Simulation summary

Within DFT-LDA, SnHfSiO6 (space group P2) is found to have a calculated band gap of 3.46 eV.
Within DFT (r2SCAN), CdIr₄ (space group R3̄m, No. 166) (biaxially strained by +0.75% in the (0001) plane) is found to have a strain normal to the (0001) plane of -0.489 %.
AuNaCl₂ (space group P3m1, No. 156) was studied in DFT (PBE) (remark: without LO-TO splitting), where its top optical phonon equals 223 cm-1.
Within AM05, Pt₄ZrSr (space group F4̄3m, No. 216) is found to have a calculated band gap of 0.00 eV.
Within DFT (r2SCAN), InCdGaO₄ (space group R3m, No. 160) (at a pressure of 7.5 GPa) is found to have a hole mass (harmonic mean over directions) of 1.540 m_e.
Within optB88-vdW, Mg2ZrGeN4 (space group Cm) is found to have a volume of 15.7 Å³/atom.
Within HSE03, SnTiO₄ (space group Pnc2, No. 30) ([010] axis strained uniaxially by -1.6%) is found to have a calculated smallest direct gap of 4.221 eV.
MoSTe (space group P3̄m1, No. 164) was studied in SevenNet-0+D3(BJ) (machine-learned potential), where its volume equals 20.0 Å³/atom.
CdCuMg₂ (space group Fm3̄m, No. 225) was studied in DFT-LDA, where its density of states within about 0.2 eV of the Fermi level equals 0.277 states/eV per atom, its mean Fermi velocity equals 12.28 10⁵ m/s, its shear modulus (Hill average) equals 25.56 GPa, its Young's modulus (Hill average) equals 68.43 GPa, its elastic constant C11 equals 80.54 GPa and its elastic constant C12 equals 65.74 GPa.
orthorhombic VCrO₄ ([001] axis strained uniaxially by -1%) was studied in SCAN, where its mean electron mass equals 1.11 m_e.
Within DFT (r2SCAN), a sheet of SnHfS₂Se₂ is found to have an ionization energy of 6.48 eV.
Within DFT (r2SCAN), VNb₂LiO₈ (space group Pmmn, No. 59) is found to have a largest spin moment on one atom of 0.000 μB.
HgCd₂SSe₂ (space group I4̄m2, No. 119) was studied in DFT (PBE), where its energy of formation equals -0.49 eV/atom.
SiGe (space group P6̄m2, No. 187) ((101̄0)-plane biaxial strain: -1.5%, cell clamped out of plane) was studied in DFT-LDA, where its calculated smallest direct gap equals 0.597 eV.
CrLuO₃ (space group R3̄c, No. 167) was studied in DFT (PBE), where its net moment equals 0.00 μB/atom.
Ni₂YSi₂ (space group I4/mmm, No. 139) was studied in DFT (PBEsol), where its lattice constant a equals 3.925 Å, its lattice constant c equals 9.450 Å, its density equals 5.987 g/cm³ and its mean distance to the nearest neighbour equals 2.428 Å. In experiments on it, a = 3.959, c = 9.55 Å (diffraction).